DFT results

Q: What does LDA give for monoclinic MgTiSi2O7 (C2, No. 5)?
A: The computed band gap is 3.3 eV.

Q: What does PET-MAD-S 1.6 (machine-learned potential) give for rhombohedral In4AuSb5 (R-3m, No. 166)?
A: The G_VRH is 10.44 GPa, the Hill-averaged Young's modulus is 29.23 GPa, the C11 is 64.03 GPa, the C12 is 44.68 GPa, the C13 is 39.13 GPa and the C33 is 64.01 GPa.

Q: What does rVV10 give for monoclinic C14H8O2 (P2_1/c, No. 14) (at a pressure of 1 GPa)?
A: The cell volume per atom is 9 Å3/atom.
Experimentally, C14H8O2 (P21/c) at ambient pressure has a volume of 9.75 Å³/atom (162 K, diffraction).

Task: estimate the vdW-DF-cx result for cubic In2Bi (Fm-3m, No. 225) (remark: doubtful).
Answer: average band velocity magnitude at EF 5.434 10⁵ m/s

Task: estimate the SG4 result for monoclinic GaAlP2 (C2/m, No. 12).
Answer: incompressibility 80 GPa

Q: What does TPSSh give for YTaN2O (P4mm)?
A: The computed minimum vertical band gap is 2.335 eV.
Experimentally, YTaN2O (alloy, Pnma) has a band gap of 2.1 eV (diffuse reflectance).

Task: estimate the LDA result for monoclinic CsRbAg6Te4 (C2/m, No. 12) (ε_[001] = -1.6%, uniaxial) (remark: doubtful: the result may have an error that comes from the set-up or the analysis).
Answer: hole effective mass (harmonic mean over directions) 0.553 m0

Q: What does r2SCAN give for orthorhombic V4CoNi3Si4 (Pmm2, No. 25)?
A: The largest V–ligand distance in the first coordination shell is 2.993 Å.

Q: What does PET-MAD-S 1.6 (machine-learned potential) give for rhombohedral Mo15Sn2Se19 (R-3c, No. 167) (-1% isotropic strain within the (0001) plane)?
A: The cell volume per atom is 22 Å3/atom.

Task: estimate the r2SCAN result for orthorhombic Sn5STe4 (Imm2, No. 44) (+1.5% isotropic strain within the (100) plane).
Answer: largest Sn–ligand distance in the first coordination shell 3.726 Å and lattice strain perpendicular to the (100) planes -0.840 %

Task: estimate the PBEsol result for monoclinic NbV8Mo (C2/m, No. 12).
Answer: computed band gap 0.0 eV

Q: What does HSE06 give for hexagonal SrNiPdSi (P-6m2, No. 187)?
A: The D(E) averaged from about 0.2 eV below to about 0.2 eV above EF is 0.452 states/eV per atom.

Task: estimate the optPBE-vdW result for tetragonal NiPtAuZn (P4/mmm, No. 123) (FM spin arrangement).
Answer: D(E) averaged from about 0.4 eV below to about 0.4 eV above EF 0.952 states/eV per atom, near-EF spin polarization -23.92 % and highest spin moment of any atom 0.340 μ_B

Q: What does PBEsol give for tetragonal UFe4Si4 (I4/m, No. 87) (+1.2% isotropic strain within the (001) plane) (remark: not the ground state)?
A: The a-axis lattice constant is 7.653 Å, the lattice parameter c is 4.096 Å, the density ρ is 7.942 g/cm3, the average distance from each atom to its closest neighbor is 2.339 Å, the largest U–ligand distance in the first coordination shell is 3.173 Å and the lattice strain perpendicular to the (001) planes is -0.864 %.

Task: estimate the PBEsol result for tetragonal AlB4N5 (I-4, No. 82).
Answer: transverse elastic wave velocity in the polycrystal 8.777 km s⁻¹ and Debye temperature (elastic) 1529 K

Q: What does PET-MAD-S 1.6 (machine-learned potential) give for tetragonal AuCu2Mg (I-4m2, No. 119)?
A: The incompressibility is 106 GPa.